Relaxed structures from a DFT study of interstitial W in NbO2 (I41/a)

They can include metastable forms and reference structures, such as a clean host or a free molecule. Learned potentials proposed many of the starting structures, and made any amorphous part.

A periodic cell (Nb32O64W, charge +3, net moment 1 μB), relaxed in HSE06 with forces of up to 0.15 eV/Å left:
97
Lattice="-6.8629 -6.8629 -2.9952 -6.8629 6.8629 -2.9952 0 0 -11.981" pbc="T T T"
O -11.989 0.164 -16.417
Nb -8.713 -2.083 -14.996
O -7.065 1.706 -15.024
O -10.592 -1.763 -14.918
O -10.087 1.632 -14.913
Nb -8.567 -5.009 -13.719
Nb -5.128 5.028 -13.657
Nb -5.138 -1.555 -13.62
Nb -8.534 1.492 -13.648
O -5.11 -3.621 -13.467
O -8.571 -0.381 -13.507
O -8.531 3.756 -13.499
O -12.192 0.436 -13.356
O -5.179 0.373 -13.443
O -8.577 -3.065 -13.298
Nb -12.034 -1.635 -13.332
O -5.151 3.081 -13.335
Nb -8.433 5.174 -12.266
Nb -5.269 -5.127 -12.202
Nb -1.88 -1.703 -12.144
O -7.178 -5.159 -11.99
O -10.552 -1.659 -11.98
O -6.522 -1.671 -11.96
O -3.769 -1.653 -11.951
O -7.17 1.7 -12.029
O -3.306 1.678 -12.017
O -9.928 1.82 -12.025
O -6.492 5.155 -11.945
Nb -8.41 -1.677 -11.782
Nb -5.272 1.687 -11.742
O -5.079 -3.723 -10.696
O -8.583 3.787 -10.71
Nb -12.031 -1.594 -10.61
O -1.619 -0.259 -10.556
O -12.216 0.484 -10.604
O -8.629 -3.204 -10.516
O -8.62 -0.16 -10.492
O -5.117 3.114 -10.468
O -5.168 0.299 -10.424
Nb -5.127 -1.787 -10.259
Nb -8.556 1.85 -10.265
Nb -8.725 -1.688 -9.172
W -6.865 -6.839 -8.99
O -7.017 -4.759 -9.016
Nb -4.879 -4.636 -8.982
O -6.72 -1.712 -8.96
O -10.669 -1.619 -8.996
O -10.204 1.635 -9.048
O -3.047 1.638 -8.993
O -6.986 1.742 -8.999
Nb -8.817 4.659 -8.993
O -6.689 4.798 -8.972
O -3.498 -1.603 -8.942
Nb -4.976 1.712 -8.78
Nb -5.137 -1.814 -7.71
Nb -8.586 1.824 -7.714
O -8.597 -3.085 -7.491
O -8.569 -0.266 -7.539
O -12.065 0.247 -7.468
O -5.087 0.195 -7.457
O -1.492 -0.456 -7.386
Nb -1.675 1.619 -7.378
O -5.083 3.237 -7.445
O -5.118 -3.757 -7.27
O -8.624 3.751 -7.275
Nb -8.41 -1.647 -6.234
Nb -5.295 1.717 -6.155
O -7.194 -5.129 -6.028
O -3.771 -1.802 -5.953
O -10.481 -1.688 -5.989
O -6.534 -1.696 -5.962
O -9.952 1.654 -6.04
O -7.183 1.673 -6.007
O -3.145 1.687 -5.986
O -6.523 5.181 -5.992
Nb -11.859 1.683 -5.83
Nb -5.265 -5.146 -5.722
Nb -8.439 5.135 -5.749
O -8.6 -3.046 -4.721
O -1.512 -0.414 -4.614
Nb -1.654 1.648 -4.64
O -5.135 3.12 -4.598
O -5.141 -3.728 -4.477
O -8.57 -0.423 -4.526
O -5.139 0.332 -4.493
O -8.59 3.61 -4.496
Nb -8.596 1.505 -4.354
Nb -8.578 -4.998 -4.281
Nb -5.163 -1.558 -4.324
Nb -5.143 5.053 -4.317
O -6.981 -5.1 -3.053
O -3.094 1.695 -3.06
O -6.669 -1.755 -2.973
O -3.624 -1.627 -3.036
Nb -4.976 1.847 -2.969
O -6.653 5.112 -2.966
O -1.695 -0.182 -1.485

A periodic cell (Nb32O64W, charge +4), relaxed in DD-RSH-CAM with forces of up to 0.20 eV/Å left:
97
Lattice="-6.8629 -6.8629 -2.9952 -6.8629 6.8629 -2.9952 0 0 -11.981" pbc="T T T"
O -11.988 0.176 -16.431
Nb -8.72 -2.078 -14.99
O -7.098 1.672 -15.022
O -10.604 -1.777 -14.936
O -10.091 1.64 -14.892
Nb -8.565 -5.012 -13.707
Nb -5.135 5.069 -13.652
Nb -5.149 -1.603 -13.624
Nb -8.539 1.484 -13.644
O -5.122 -3.607 -13.451
O -8.59 -0.381 -13.493
O -5.166 0.388 -13.504
O -5.131 3.028 -13.519
O -8.534 3.773 -13.496
O -12.188 0.429 -13.367
O -8.576 -3.06 -13.305
Nb -12.036 -1.631 -13.338
Nb -8.44 5.17 -12.261
Nb -5.268 -5.123 -12.188
Nb -1.889 -1.7 -12.138
O -7.172 -5.157 -11.983
O -10.565 -1.676 -11.979
O -6.532 -1.655 -11.962
O -3.777 -1.644 -11.967
W -13.697 0.006 -11.983
O -7.156 1.706 -12.045
O -3.299 1.701 -12.03
O -9.931 1.83 -12.016
O -6.48 5.135 -11.962
Nb -8.417 -1.676 -11.771
Nb -5.265 1.694 -11.751
O -5.086 -3.712 -10.687
O -8.581 3.793 -10.694
Nb -12.03 -1.605 -10.61
O -1.615 -0.268 -10.551
O -12.209 0.485 -10.59
O -8.617 -3.195 -10.515
O -8.62 -0.167 -10.488
O -5.122 3.101 -10.493
O -5.161 0.33 -10.449
Nb -5.127 -1.778 -10.267
Nb -8.554 1.848 -10.262
Nb -8.718 -1.689 -9.151
O -10.197 1.654 -9.052
O -7.011 -4.782 -9.018
Nb -4.877 -4.628 -8.982
O -6.711 -1.7 -8.969
O -10.671 -1.635 -8.989
O -6.987 1.745 -9.002
O -3.059 1.652 -8.987
Nb -8.813 4.676 -8.988
O -6.676 4.796 -8.978
O -3.5 -1.598 -8.943
Nb -4.988 1.721 -8.761
Nb -5.134 -1.8 -7.713
Nb -8.583 1.822 -7.707
Nb -8.512 -5.208 -7.638
O -8.584 -3.091 -7.485
O -8.573 -0.263 -7.528
O -5.093 0.216 -7.452
O -12.052 0.262 -7.461
O -1.475 -0.438 -7.381
Nb -1.683 1.634 -7.377
O -5.088 3.225 -7.434
O -5.117 -3.743 -7.28
O -8.62 3.758 -7.282
Nb -8.412 -1.654 -6.226
O -9.967 1.675 -6.054
Nb -5.295 1.712 -6.131
O -7.18 -5.134 -6.031
O -3.767 -1.789 -5.954
O -10.5 -1.717 -5.99
O -6.542 -1.686 -5.96
O -7.17 1.684 -5.986
O -3.146 1.696 -5.97
O -6.513 5.167 -5.979
Nb -5.26 -5.152 -5.754
Nb -11.864 1.704 -5.833
Nb -8.437 5.131 -5.748
O -8.601 -3.043 -4.706
O -1.495 -0.407 -4.62
O -5.144 -3.715 -4.497
O -8.598 -0.412 -4.54
O -8.595 3.622 -4.494
O -5.138 0.321 -4.436
Nb -8.613 1.504 -4.353
O -5.124 3.094 -4.431
Nb -8.572 -5.005 -4.28
Nb -5.164 -1.646 -4.324
Nb -5.147 5.108 -4.328
O -6.981 -5.087 -3.062
O -3.097 1.67 -3.059
O -6.677 -1.741 -2.981
O -3.633 -1.631 -3.029
Nb -4.967 1.742 -3.004
O -6.639 5.109 -2.971
O -1.691 -0.19 -1.483

A periodic cell (Nb32O64W, charge +2), relaxed in DD-RSH-CAM with forces of up to 0.19 eV/Å left:
97
Lattice="-6.8629 -6.8629 -2.9952 -6.8629 6.8629 -2.9952 0 0 -11.981" pbc="T T T"
O -11.992 0.188 -16.483
O -6.999 -5.081 -15.009
Nb -8.709 -2.055 -14.978
O -7.055 1.741 -14.998
O -10.578 -1.75 -14.925
O -10.075 1.621 -14.911
Nb -8.568 -5.006 -13.7
Nb -5.124 5.002 -13.71
Nb -5.123 -1.491 -13.626
Nb -8.528 1.534 -13.635
O -5.113 -3.628 -13.468
O -5.159 0.392 -13.516
O -8.554 3.714 -13.48
O -8.566 -0.384 -13.442
O -8.574 -3.044 -13.271
Nb -12.042 -1.632 -13.337
O -12.196 0.438 -13.348
O -5.149 3.048 -13.301
Nb -8.433 5.166 -12.269
Nb -5.253 -5.133 -12.227
Nb -1.857 -1.7 -12.123
O -7.166 -5.153 -11.988
O -10.566 -1.664 -11.959
O -6.539 -1.669 -11.974
O -3.769 -1.678 -11.96
W -13.716 0.004 -11.983
O -7.176 1.679 -12
O -3.302 1.678 -12.003
O -9.929 1.788 -12.007
O -6.512 5.164 -11.961
Nb -8.408 -1.653 -11.775
Nb -5.258 1.676 -11.73
O -5.076 -3.763 -10.686
O -8.582 3.772 -10.702
Nb -12.047 -1.645 -10.601
O -12.222 0.439 -10.585
O -8.583 -3.124 -10.527
O -8.583 -0.238 -10.474
O -1.65 -0.243 -10.535
O -5.116 3.194 -10.479
O -5.146 0.192 -10.422
Nb -5.111 -1.824 -10.254
Nb -8.563 1.831 -10.269
O -10.207 1.634 -9.055
Nb -4.977 1.702 -9.058
O -7.008 -4.786 -8.997
Nb -4.882 -4.66 -8.977
O -10.663 -1.66 -9.029
O -6.709 -1.74 -9.018
O -6.997 1.747 -8.957
Nb -8.825 4.667 -8.998
O -6.699 4.793 -8.977
Nb -8.73 -1.695 -8.917
O -3.499 -1.627 -8.92
O -3.044 1.667 -8.946
Nb -5.144 -1.824 -7.706
Nb -8.595 1.831 -7.72
O -8.561 -0.186 -7.553
O -8.59 -3.187 -7.496
O -5.124 0.245 -7.501
O -1.485 -0.433 -7.39
O -12.056 0.249 -7.44
Nb -1.659 1.652 -7.374
O -5.124 3.131 -7.447
O -5.124 -3.766 -7.273
O -8.631 3.77 -7.289
Nb -8.448 -1.669 -6.244
Nb -5.299 1.66 -6.2
O -7.195 -5.157 -6.013
O -3.777 -1.781 -5.968
O -10.405 -1.672 -5.972
O -6.53 -1.672 -5.975
O -9.937 1.685 -6.014
O -7.167 1.675 -6.001
O -3.141 1.671 -6.016
O -6.541 5.16 -5.987
Nb -11.849 1.706 -5.852
Nb -5.273 -5.16 -5.706
Nb -8.453 5.139 -5.748
O -8.557 -3.041 -4.674
O -5.132 3.05 -4.703
O -1.511 -0.431 -4.626
Nb -1.664 1.639 -4.637
O -5.153 -3.707 -4.495
O -8.547 -0.386 -4.459
O -5.141 0.39 -4.533
O -8.593 3.634 -4.507
Nb -8.582 -4.995 -4.265
Nb -5.179 -1.527 -4.34
Nb -8.583 1.497 -4.349
Nb -5.139 5.013 -4.274
O -3.631 -1.614 -3.064
O -6.651 -1.734 -2.977
O -3.129 1.757 -3.05
Nb -4.998 2.062 -2.997
O -6.708 5.088 -2.965
O -1.715 -0.181 -1.491

A periodic cell (Nb32O64W, charge +1, net moment 1 μB), relaxed in DD-RSH-CAM with forces of up to 0.12 eV/Å left:
97
Lattice="-6.8629 -6.8629 -2.9952 -6.8629 6.8629 -2.9952 0 0 -11.981" pbc="T T T"
Nb -12.062 -1.63 -16.609
O -12.253 0.468 -16.581
Nb -8.759 -1.676 -15.148
O -7 -4.783 -15.009
O -10.677 -1.644 -14.976
O -10.235 1.629 -15.03
O -7.025 1.738 -14.992
Nb -8.838 4.664 -14.978
Nb -5.163 -1.831 -13.704
Nb -8.619 1.822 -13.71
O -8.594 -3.071 -13.492
O -8.563 -0.253 -13.547
O -5.129 0.178 -13.476
O -5.127 3.201 -13.453
O -12.096 0.263 -13.428
O -5.138 -3.768 -13.264
O -8.659 3.749 -13.266
Nb -8.463 -1.641 -12.221
Nb -5.322 1.684 -12.183
O -7.223 -5.129 -12.014
O -10.429 -1.66 -11.963
W -0.015 0.005 -11.982
O -9.969 1.662 -12.016
O -7.212 1.669 -12
O -3.2 1.656 -11.982
O -6.559 5.162 -11.971
O -3.799 -1.788 -11.937
O -6.56 -1.674 -11.943
Nb -11.881 1.707 -11.823
Nb -8.461 5.145 -11.751
Nb -5.311 -5.158 -11.703
O -8.575 -3.034 -10.691
Nb -1.701 1.681 -10.656
O -5.169 3.066 -10.662
O -1.524 -0.428 -10.609
O -5.179 -3.73 -10.48
O -8.567 -0.395 -10.485
O -12.019 0.184 -10.487
O -5.172 0.378 -10.459
O -8.627 3.628 -10.495
Nb -8.612 -4.993 -10.27
Nb -5.193 -1.504 -10.32
Nb -8.609 1.52 -10.345
Nb -5.163 5.022 -10.259
O -7.027 -5.082 -9.03
Nb -8.732 -2.054 -9.004
O -6.668 -1.743 -8.96
O -3.651 -1.617 -9.042
O -7.09 1.757 -9.013
O -3.167 1.786 -9.027
Nb -5.027 2.067 -8.97
O -10.592 -1.772 -8.947
O -10.107 1.631 -8.932
O -6.731 5.096 -8.943
Nb -8.595 -5.009 -7.715
Nb -8.566 1.518 -7.654
Nb -5.146 5.007 -7.704
Nb -5.15 -1.507 -7.629
O -5.131 -3.614 -7.478
O -8.587 -0.365 -7.514
O -1.74 -0.17 -7.486
O -5.192 0.408 -7.488
O -8.58 3.744 -7.494
O -12.234 0.442 -7.365
O -8.59 -3.053 -7.311
O -5.184 3.048 -7.283
Nb -8.448 5.172 -6.271
Nb -5.297 -5.131 -6.222
Nb -1.877 -1.693 -6.15
O -7.199 -5.148 -6.002
O -6.547 -1.656 -5.974
O -10.559 -1.643 -5.991
O -3.79 -1.649 -5.958
O -7.199 1.688 -6.03
O -3.33 1.674 -6.01
O -9.959 1.802 -6.036
O -6.536 5.142 -5.96
Nb -8.437 -1.67 -5.79
Nb -5.296 1.655 -5.752
O -5.099 -3.735 -4.707
O -8.62 3.782 -4.71
O -8.631 -3.187 -4.52
O -8.63 -0.164 -4.497
O -1.662 -0.249 -4.545
O -5.165 3.085 -4.481
O -5.196 0.267 -4.426
Nb -5.14 -1.808 -4.264
Nb -8.595 1.845 -4.27
Nb -5.196 5.196 -4.323
Nb -4.92 -4.65 -2.995
O -6.733 -1.724 -2.982
O -3.082 1.657 -2.997
O -6.758 4.795 -2.965
O -3.524 -1.615 -2.944
Nb -5 1.69 -2.825
O -1.504 -0.454 -1.392
Nb -1.697 1.643 -1.363

A periodic cell (Nb32O64W, charge +3, net moment 1 μB), relaxed in DD-RSH-CAM with forces of up to 0.12 eV/Å left:
97
Lattice="-6.8629 -6.8629 -2.9952 -6.8629 6.8629 -2.9952 0 0 -11.981" pbc="T T T"
O -11.985 0.171 -16.408
Nb -8.715 -2.075 -14.992
O -7.074 1.692 -15.018
O -10.59 -1.765 -14.917
O -10.08 1.64 -14.906
Nb -8.566 -5.013 -13.714
Nb -5.133 5.035 -13.657
Nb -5.14 -1.569 -13.621
Nb -8.534 1.491 -13.645
O -5.115 -3.63 -13.463
O -8.573 -0.377 -13.503
O -8.527 3.771 -13.495
O -12.194 0.433 -13.354
O -5.177 0.35 -13.42
O -5.15 3.09 -13.365
O -8.577 -3.063 -13.305
Nb -12.034 -1.637 -13.335
Nb -8.436 5.174 -12.259
Nb -5.267 -5.125 -12.195
Nb -1.88 -1.703 -12.144
O -7.174 -5.155 -11.99
O -10.56 -1.665 -11.981
O -6.529 -1.673 -11.958
O -3.764 -1.662 -11.955
O -7.166 1.702 -12.031
O -3.3 1.694 -12.019
O -9.929 1.825 -12.024
O -6.494 5.158 -11.944
Nb -8.411 -1.678 -11.782
Nb -5.269 1.702 -11.758
O -5.082 -3.719 -10.688
O -8.584 3.788 -10.699
Nb -12.03 -1.6 -10.61
O -12.217 0.481 -10.609
O -8.621 -3.196 -10.513
O -1.625 -0.267 -10.55
O -8.62 -0.165 -10.49
O -5.124 3.111 -10.472
O -5.164 0.316 -10.436
Nb -5.127 -1.776 -10.266
Nb -8.556 1.846 -10.262
Nb -8.721 -1.687 -9.166
W -6.865 -6.836 -8.991
O -7.019 -4.767 -9.014
Nb -4.879 -4.638 -8.984
O -6.713 -1.705 -8.963
O -10.664 -1.622 -9.004
O -10.199 1.645 -9.048
O -3.053 1.649 -8.986
O -6.993 1.741 -8.995
Nb -8.816 4.665 -8.99
O -6.688 4.81 -8.975
O -3.501 -1.609 -8.943
Nb -4.982 1.715 -8.781
Nb -5.137 -1.804 -7.714
Nb -8.586 1.82 -7.707
O -8.591 -3.079 -7.486
O -8.572 -0.273 -7.529
O -5.084 0.206 -7.456
O -12.06 0.255 -7.479
O -1.491 -0.447 -7.384
Nb -1.674 1.629 -7.379
O -5.088 3.235 -7.448
O -5.115 -3.754 -7.283
O -8.621 3.751 -7.282
Nb -8.411 -1.652 -6.225
Nb -5.293 1.724 -6.149
O -7.189 -5.128 -6.027
O -3.768 -1.809 -5.954
O -10.496 -1.702 -5.99
O -6.541 -1.699 -5.966
O -9.958 1.659 -6.038
O -7.175 1.676 -6.006
O -3.135 1.698 -5.984
O -6.526 5.181 -5.995
Nb -11.862 1.681 -5.833
Nb -8.44 5.132 -5.752
Nb -5.262 -5.145 -5.732
O -8.601 -3.044 -4.708
O -1.509 -0.406 -4.617
Nb -1.652 1.652 -4.636
O -5.134 3.13 -4.574
O -5.145 -3.739 -4.484
O -8.577 -0.416 -4.53
O -5.139 0.311 -4.518
O -8.587 3.615 -4.495
Nb -8.597 1.508 -4.353
Nb -8.575 -5.005 -4.279
Nb -5.163 -1.573 -4.327
Nb -5.147 5.057 -4.326
O -6.985 -5.105 -3.051
O -3.09 1.683 -3.061
O -6.664 -1.757 -2.976
O -3.63 -1.638 -3.038
Nb -4.97 1.784 -2.973
O -6.644 5.119 -2.967
O -1.699 -0.188 -1.484

A periodic cell (Nb32O64W), relaxed in HSE06 with forces of up to 0.19 eV/Å left:
97
Lattice="-6.8629 -6.8629 -2.9952 -6.8629 6.8629 -2.9952 0 0 -11.981" pbc="T T T"
Nb -12.043 -1.623 -16.623
O -12.26 0.507 -16.58
Nb -8.763 -1.671 -15.151
O -6.979 -4.77 -15.007
O -10.232 1.606 -15.026
O -7.028 1.734 -15
Nb -8.821 4.655 -14.982
O -10.666 -1.633 -14.94
Nb -5.159 -1.842 -13.696
Nb -8.616 1.826 -13.708
O -8.594 -3.066 -13.493
O -8.55 -0.246 -13.548
O -5.138 0.164 -13.476
O -5.128 3.201 -13.463
O -12.1 0.253 -13.411
O -8.664 3.743 -13.255
O -5.128 -3.764 -13.241
Nb -8.451 -1.633 -12.226
Nb -5.317 1.684 -12.188
O -7.226 -5.128 -12.013
O -10.417 -1.647 -11.96
W -0.012 0.003 -11.982
O -3.23 1.627 -11.973
O -9.969 1.651 -12.014
O -7.219 1.666 -11.993
O -6.545 5.157 -11.965
O -3.795 -1.778 -11.928
O -6.547 -1.68 -11.939
Nb -11.879 1.709 -11.81
Nb -8.441 5.148 -11.758
Nb -5.316 -5.18 -11.707
O -8.569 -3.04 -10.707
Nb -1.708 1.679 -10.669
O -5.171 3.068 -10.669
O -1.521 -0.444 -10.603
O -5.173 -3.744 -10.476
O -8.559 -0.405 -10.483
O -12.021 0.176 -10.483
O -8.634 3.617 -10.492
O -5.181 0.384 -10.439
Nb -8.615 -4.989 -10.273
Nb -5.184 -1.496 -10.32
Nb -8.611 1.522 -10.342
Nb -5.155 5.009 -10.249
O -7.023 -5.081 -9.029
Nb -8.729 -2.07 -9.009
O -10.586 -1.774 -8.958
O -6.67 -1.755 -8.96
O -3.644 -1.615 -9.032
O -7.089 1.769 -9.013
O -3.173 1.789 -9.016
Nb -5.029 2.083 -8.964
O -10.114 1.629 -8.941
O -6.735 5.095 -8.944
Nb -8.603 -4.995 -7.724
Nb -8.575 1.509 -7.653
Nb -5.143 5.003 -7.701
Nb -5.148 -1.509 -7.631
O -5.125 -3.603 -7.482
O -8.579 -0.371 -7.534
O -1.738 -0.162 -7.49
O -5.199 0.419 -7.49
O -8.586 3.758 -7.497
O -12.234 0.456 -7.371
O -8.588 -3.055 -7.304
Nb -12.052 -1.664 -7.307
O -5.19 3.054 -7.267
Nb -8.442 5.195 -6.267
Nb -5.318 -5.134 -6.215
Nb -1.879 -1.694 -6.163
O -7.214 -5.143 -6.007
O -6.541 -1.652 -5.98
O -10.531 -1.616 -6
O -3.79 -1.637 -5.959
O -7.212 1.693 -6.034
O -3.341 1.661 -6.014
O -9.963 1.792 -6.045
O -6.532 5.141 -5.962
Nb -8.442 -1.671 -5.785
Nb -5.308 1.647 -5.748
O -5.094 -3.728 -4.718
O -8.631 3.779 -4.733
O -1.658 -0.239 -4.562
O -8.631 -3.187 -4.509
O -8.621 -0.15 -4.498
O -5.164 3.08 -4.481
O -5.209 0.26 -4.426
Nb -5.143 -1.812 -4.265
Nb -8.6 1.856 -4.278
Nb -4.937 -4.639 -2.991
O -6.73 -1.72 -2.974
O -3.093 1.647 -3.033
O -6.777 4.779 -2.967
O -3.527 -1.591 -2.947
Nb -4.996 1.685 -2.822
O -1.495 -0.495 -1.393
Nb -1.717 1.637 -1.348

A periodic cell (Nb32O64W), relaxed in DD-RSH-CAM with forces of up to 0.16 eV/Å left:
97
Lattice="-6.8629 -6.8629 -2.9952 -6.8629 6.8629 -2.9952 0 0 -11.981" pbc="T T T"
Nb -12.05 -1.638 -16.632
O -12.268 0.489 -16.585
Nb -8.757 -1.666 -15.151
O -6.972 -4.781 -15.007
O -10.663 -1.645 -14.958
O -10.239 1.611 -15.026
O -7.034 1.737 -14.996
Nb -8.825 4.66 -14.982
Nb -5.155 -1.833 -13.706
Nb -8.622 1.824 -13.712
O -8.59 -3.061 -13.495
O -8.553 -0.253 -13.541
O -5.148 0.17 -13.474
O -5.136 3.189 -13.467
O -12.103 0.257 -13.424
O -5.129 -3.764 -13.254
O -8.667 3.745 -13.264
Nb -8.453 -1.641 -12.221
Nb -5.319 1.683 -12.181
O -7.224 -5.123 -12.014
O -10.422 -1.655 -11.962
W -0.013 0.004 -11.982
O -3.232 1.63 -11.977
O -9.975 1.655 -12.014
O -7.219 1.669 -11.993
O -6.555 5.148 -11.97
O -3.796 -1.782 -11.932
O -6.553 -1.679 -11.942
Nb -11.885 1.705 -11.82
Nb -8.447 5.145 -11.755
Nb -5.322 -5.171 -11.715
O -8.576 -3.038 -10.692
Nb -1.711 1.685 -10.682
O -5.171 3.069 -10.66
O -1.513 -0.433 -10.604
O -5.178 -3.745 -10.482
O -8.566 -0.396 -10.483
O -12.023 0.182 -10.483
O -8.632 3.628 -10.491
O -5.181 0.372 -10.449
Nb -8.615 -4.993 -10.27
Nb -5.185 -1.51 -10.319
Nb -8.612 1.523 -10.345
Nb -5.156 5.021 -10.257
O -7.031 -5.079 -9.03
Nb -8.728 -2.048 -9.004
O -6.665 -1.754 -8.957
O -3.649 -1.618 -9.036
O -7.093 1.768 -9.016
O -3.173 1.795 -9.027
Nb -5.03 2.062 -8.969
O -10.585 -1.78 -8.947
O -10.109 1.633 -8.938
O -6.728 5.093 -8.944
Nb -8.602 -5.007 -7.716
Nb -8.574 1.524 -7.655
Nb -5.143 5.007 -7.704
Nb -5.146 -1.509 -7.629
O -5.127 -3.614 -7.482
O -8.579 -0.358 -7.524
O -1.736 -0.168 -7.49
O -5.193 0.41 -7.49
O -8.58 3.759 -7.491
O -12.243 0.445 -7.37
O -8.588 -3.055 -7.314
Nb -12.049 -1.671 -7.294
O -5.182 3.051 -7.282
Nb -8.437 5.185 -6.258
Nb -5.312 -5.131 -6.218
Nb -1.874 -1.691 -6.153
O -7.204 -5.134 -6.003
O -6.54 -1.656 -5.98
O -10.53 -1.619 -5.996
O -3.784 -1.641 -5.96
O -7.205 1.693 -6.032
O -3.337 1.669 -6.011
O -9.962 1.796 -6.042
O -6.534 5.136 -5.96
Nb -8.44 -1.67 -5.793
Nb -5.305 1.655 -5.753
O -5.092 -3.731 -4.709
O -8.629 3.778 -4.719
O -8.623 -3.175 -4.505
O -8.612 -0.156 -4.5
O -1.656 -0.243 -4.549
O -5.169 3.075 -4.479
O -5.205 0.266 -4.432
Nb -5.136 -1.81 -4.261
Nb -8.603 1.847 -4.268
Nb -4.933 -4.644 -2.991
O -6.725 -1.723 -2.977
O -3.096 1.659 -3.014
O -6.784 4.791 -2.967
O -3.519 -1.596 -2.947
Nb -5.001 1.68 -2.823
O -1.488 -0.477 -1.389
Nb -1.709 1.652 -1.339
